Calculated properties

| Formula | Symmetry | experimental value | Method | Remark | Bulk modulus B [GPa] |
|---|---|---|---|---|---|
| cubic PbTiO3 | Pm-3m | PbTiO3 (tetragonal perovskite, P4mm): bulk modulus = 82.4 GPa (Birch-Murnaghan fit, K0' assumed 4.0, X-ray diffraction compression) | DFT-PBEsol | - | 191 |
| SbAlNAs | P3m1 | - | PET-OMat-S (machine-learned potential) | - | 65 |
| As3HfSeZr | P4mm | - | PET-OMat-S (machine-learned potential) | - | 110 |
| BrClLi2 | R-3m | - | DFT-PBEsol | - | 31 |
| AlGa3P4 | P-4m2 | - | PET-OMAD-S+D3(BJ) (machine-learned potential) | - | 85 |
| rock salt indium nitride | Fm-3m | bulk modulus = 170 GPa | rev-vdW-DF2 | - | 161 |
| AlCu2GaO4 | P-3m1 | - | DFT-PBEsol | - | 174 |
| CoTi | Pm-3m | bulk modulus = 154 GPa | DFT-PBEsol | not the ground state | 177 |